Calculated properties

| compound | symmetry | method | cell volume per atom [Å³ per atom] | measured |
|---|---|---|---|---|
| SrPd3B | I4mm, #107 | r2SCAN | 16.6 | - |
| SrAu3 | Pmmm, #47 | r2SCAN | 25.0 | - |
| LaAgAl2 | R-3m, #166 | r2SCAN | 21.2 | - |
| C24H32I6N4Pb | P-1, #2 | r²SCAN+rVV10 | 12.0 | - |
| MgCuSi2P4 | I-4, #82 | r2SCAN | 19.3 | - |
| Sc2Fe2C3 | C2/m, #12 | r2SCAN | 11.5 | - |
| TlGaSb2O8 | Cmmm, #65 | r2SCAN | 11.9 | - |
| La2Mg3Ag | Pmm2, #25 | r2SCAN | 27.1 | - |
| WRu2Zn | Fm-3m, #225 | r2SCAN | 14.0 | - |
| YZrRu2 | P4/mmm, #123 | r2SCAN | 18.4 | - |
| CeUCu2As2O2 | P4mm, #99 | r2SCAN | 16.1 | - |
| Fe17Ni12 | I-43m, #217 | r2SCAN | 11.5 | - |
| ZnAl2Se2S2 | Pm | r2SCAN | 23.1 | - |
| Fe2Ga | P63/mmc, #194 | r2SCAN | 12.6 | - |
| Ca(BF4)2 | C2/c, #15 | r2SCAN | 15.4 | Ca(BF4)2 (Pbca): volume 12.56 Å³/atom (diffraction) |
| Hf6PtTe2 | P-62m, #189 | r2SCAN | 21.1 | - |
| Ba6Au2As | Pnnm | r2SCAN | 49.9 | - |
| YAsO | Imm2, #44 | r2SCAN | 18.4 | - |
| Ti4AlGeN2 | P-6m2, #187 | r2SCAN | 12.9 | - |
| RbZn2In2F7 | R32, #155 | r2SCAN | 19.7 | - |
| Y2Pt4CuP3 | P-4m2, #115 | r2SCAN | 16.9 | - |
| CaGeSe2 | Pmc21 | r2SCAN | 23.9 | - |
| LiRh | P-6m2 | r2SCAN | 13.1 | - |
| RhPd2PtGa2 | Pmc21, #26 | r2SCAN | 14.4 | - |
| Tl2UPuO6 | Fm-3m, #225 | r2SCAN | 16.2 | - |
| CaMgAg2 | P4/mmm, #123 | r2SCAN | 21.5 | - |
| Ba2Pt6SnSi | C2/m, #12 | r2SCAN | 22.5 | - |
| V5FeRu4 | P4/mmm, #123 | r2SCAN | 13.2 | - |
| Ba2ScPuS6 | P21/c, #14 | r²SCAN+rVV10 | 25.5 | - |
| MgAgGa | P-62m, #189 | r2SCAN | 17.7 | - |
| Na2GaPuBr6 | R3, #146 | r²SCAN+U | 32.9 | - |
| Rb2Hg(HF2)F4 | C2/m, #12 | r2SCAN | 16.4 | - |